DFT results

According to HSE06+D3, alpha-N [Pa$\bar{3}$] (initial space group Pa-3) has a calculated minimum direct energy gap of 9.607 eV and a total energy with respect to the R$\bar{3}$c structure of -1.50 meV/atom. Experiment gives N2 (Pa-3) an optical gap of 8.5 eV (film, 6 K, VUV absorption).